First-principles data

Zn₂PbPSb (space group P4mm, No. 99) (P = 4 GPa) was studied in PW91, where its near-Fermi-level density of states (DOS, window half-width ≈ 0.2 eV) equals 0.408 states/eV per atom.
A sheet of MnP2GeTe6 was studied in PBEsol, where its near-Fermi-level density of states (DOS, window half-width ≈ 0.2 eV) equals 0.554 states/eV per atom, its spin polarisation near the Fermi level equals -16.78 % and its maximum site-projected spin moment equals 1.230 μB.
VZrHfN₃ (space group P3m1, No. 156) ((0001) in-plane biaxial strain of -0.8%) was studied in revTPSS (remark: doubtful), where its near-Fermi-level density of states (DOS, window half-width ≈ 0.2 eV) equals 0.493 states/eV per atom.
Within vdW-DF-C09, L12 Pt₃Zn (space group Pm-3m, No. 221) is found to have a near-Fermi-level density of states (DOS, window half-width ≈ 0.2 eV) of 0.850 states/eV per atom and a Fermi velocity averaged over the Fermi surface of 4.516 10⁵ m/s.
SnGaTe₂ (space group P4/mmm, No. 123) was studied in vdW-DF-cx, where its near-Fermi-level density of states (DOS, window half-width ≈ 0.2 eV) equals 0.523 states/eV per atom and its Fermi velocity averaged over the Fermi surface equals 5.703 10⁵ m/s.
Within TPSS, WZr₂TiSi₄ (space group Pmm2, No. 25) is found to have a near-Fermi-level density of states (DOS, window half-width ≈ 0.2 eV) of 0.446 states/eV per atom.
rock-salt HfN (space group Fm-3m) was studied in optB88-vdW, where its near-Fermi-level density of states (DOS, window half-width ≈ 0.2 eV) equals 0.308 states/eV per atom, its Fermi velocity averaged over the Fermi surface equals 10.71 10⁵ m/s, its G_H equals 159.2 GPa, its Hill Young's modulus E_H equals 399.9 GPa, its elastic modulus C11 equals 590.7 GPa and its elastic modulus C12 equals 115.2 GPa. Experimentally, it has a shear modulus of 202 GPa (cubic), a Young's modulus of 530 GPa (fcc), a C11 of 679 GPa (295 K, neutron scattering) and a C12 of 119 GPa (295 K, neutron scattering).
Within LDA, CdHgSTe (space group R3m, No. 160) (with the lattice vectors of HgZnSTe) is found to have a near-Fermi-level density of states (DOS, window half-width ≈ 0.2 eV) of 0.048 states/eV per atom.
Within PBE, Ca₆SrGe (space group P4/mmm, No. 123) (remark: doubtful: the k-mesh, or the interpolation on it, may be too coarse) is found to have a near-Fermi-level density of states (DOS, window half-width ≈ 0.2 eV) of 0.823 states/eV per atom.
Ni₂GeSi (space group P2₁/m, No. 11) was studied in LDA (VWN), where its near-Fermi-level density of states (DOS, window half-width ≈ 0.2 eV) equals 0.288 states/eV per atom.
Zr₂InAlN₄ (space group Cmmm, No. 65) was studied in r2SCAN, where its near-Fermi-level density of states (DOS, window half-width ≈ 0.2 eV) equals 0.247 states/eV per atom.
AlTlAs₂ (space group P4/mmm, No. 123) (P = 4.5 GPa) was studied in PBEsol (remark: doubtful), where its near-Fermi-level density of states (DOS, window half-width ≈ 0.2 eV) equals 0.352 states/eV per atom.
Within revPBE, Co₂CTe (space group Pmn2₁, No. 31) is found to have a near-Fermi-level density of states (DOS, window half-width ≈ 0.2 eV) of 0.646 states/eV per atom.
ZrTaSi2 (space group Pmmm) was studied in PBE, where its near-Fermi-level density of states (DOS, window half-width ≈ 0.2 eV) equals 0.499 states/eV per atom and its Fermi velocity averaged over the Fermi surface equals 5.797 10⁵ m/s.
Ir3Al (space group Pm-3m) was studied in AM05, where its near-Fermi-level density of states (DOS, window half-width ≈ 0.2 eV) equals 1.014 states/eV per atom and its Fermi velocity averaged over the Fermi surface equals 3.442 10⁵ m/s.
Ni₃Pt (space group C2/m, No. 12) was studied in r2SCAN, where its near-Fermi-level density of states (DOS, window half-width ≈ 0.2 eV) equals 1.130 states/eV per atom, its spin polarisation near the Fermi level equals -74.68 % and its maximum site-projected spin moment equals 0.913 μB.
nickel(II) oxide (NiO) (space group Fm-3m, No. 225) ((001) in-plane biaxial strain of +1.5%) was studied in rev-vdW-DF2 (remark: not the ground state), where its near-Fermi-level density of states (DOS, window half-width ≈ 0.2 eV) equals 0.826 states/eV per atom, its Fermi velocity averaged over the Fermi surface equals 3.329 10⁵ m/s, its spin polarisation near the Fermi level equals -14.34 %, its maximum site-projected spin moment equals 1.155 μB, its E_strained − E_unstrained equals 2.368 meV per atom and its half-trace of the in-plane stress tensor (compression negative) equals 3.048 GPa. In the lab, unstrained NiO (Fm-3m) shows an ordered moment of 1.9 μB (for Ni).
MnS (space group P63/mmc) (-0.8% uniaxial strain along [11-20]) was studied in PBE (remark: doubtful), where its near-Fermi-level density of states (DOS, window half-width ≈ 0.2 eV) equals 0.093 states/eV per atom.
PdSi (space group Pm-3m) was studied in r2SCAN, where its near-Fermi-level density of states (DOS, window half-width ≈ 0.2 eV) equals 0.320 states/eV per atom and its Fermi velocity averaged over the Fermi surface equals 9.764 10⁵ m/s.
cobalt (Co) (space group Im-3m, No. 229) was studied in LDA, where its near-Fermi-level density of states (DOS, window half-width ≈ 0.2 eV) equals 1.564 states/eV per atom, its Fermi velocity averaged over the Fermi surface equals 2.918 10⁵ m/s, its maximum site-projected spin moment equals 1.603 μB and its E − E_hcp equals 144.8 meV per atom. Experimentally, Co (Im-3m) has an ordered moment of 1.7 μB (film, for Co).
PtMo₂Se₂Te₄ (space group P3m1, No. 156) was studied in PBE, where its near-Fermi-level density of states (DOS, window half-width ≈ 0.2 eV) equals 0.454 states/eV per atom.
Al₅CuCo (space group Cm, No. 8) (uniaxial strain ε = +2.4% along [010]) was studied in PBEsol, where its near-Fermi-level density of states (DOS, window half-width ≈ 0.2 eV) equals 0.397 states/eV per atom, its E_strained − E_unstrained equals 4.507 meV per atom and its σ_uniaxial (tensile > 0) equals 4.082 GPa.
Within LAK, Pd₄GeSi₃ (space group Pm, No. 6) ((010) in-plane biaxial strain of -1%) is found to have a near-Fermi-level density of states (DOS, window half-width ≈ 0.2 eV) of 0.224 states/eV per atom.
AlTi₂N (space group P6₃/mmc, No. 194) ((10-10) in-plane biaxial strain of +0.5%) was studied in PBEsol, where its near-Fermi-level density of states (DOS, window half-width ≈ 0.2 eV) equals 0.467 states/eV per atom, its E_strained − E_unstrained equals 0.755 meV per atom and its half-trace of the in-plane stress tensor (compression negative) equals 1.803 GPa.
Y2BiO2 (space group I4/mmm) (+0.75% biaxial strain in the (001) plane) was studied in LDA (remark: doubtful), where its near-Fermi-level density of states (DOS, window half-width ≈ 0.2 eV) equals 0.122 states/eV per atom.
Within r2SCAN+rVV10, VSnSe4 (space group P2/m) (on the lattice of VSnS4) is found to have a near-Fermi-level density of states (DOS, window half-width ≈ 0.2 eV) of 0.450 states/eV per atom, a spin polarisation near the Fermi level of 55.77 % and a maximum site-projected spin moment of 1.383 μB.
MoSn2S6 (space group C2/m) (-1.2% biaxial strain in the (001) plane) was studied in LDA (remark: doubtful: the run may have ended in a false, metastable or unconverged electronic or spin state), where its near-Fermi-level density of states (DOS, window half-width ≈ 0.2 eV) equals 0.498 states/eV per atom, its spin polarisation near the Fermi level equals 15.30 % and its maximum site-projected spin moment equals 0.328 μB.
Within rev-vdW-DF2, HfTiNb2Si4 (space group Pm) (+1.5% biaxial strain in the (100) plane) is found to have a near-Fermi-level density of states (DOS, window half-width ≈ 0.2 eV) of 0.515 states/eV per atom.
Within r2SCAN, Ta₃BaO₆ (space group R3m, No. 160) is found to have a near-Fermi-level density of states (DOS, window half-width ≈ 0.2 eV) of 0.317 states/eV per atom.
NbHfCN (space group R3m, No. 160) was studied in PBEsol, where its near-Fermi-level density of states (DOS, window half-width ≈ 0.2 eV) equals 0.324 states/eV per atom and its Fermi velocity averaged over the Fermi surface equals 6.833 10⁵ m/s.
V₃Te₄ (space group C2/m, No. 12) was studied in r2SCAN, where its near-Fermi-level density of states (DOS, window half-width ≈ 0.2 eV) equals 0.503 states/eV per atom, its spin polarisation near the Fermi level equals 20.72 % and its maximum site-projected spin moment equals 2.212 μB.
NiLa₂Si₆ (space group Amm2, No. 38) (with the lattice vectors of La₂PtSi₆) was studied in PBEsol, where its near-Fermi-level density of states (DOS, window half-width ≈ 0.2 eV) equals 0.365 states/eV per atom.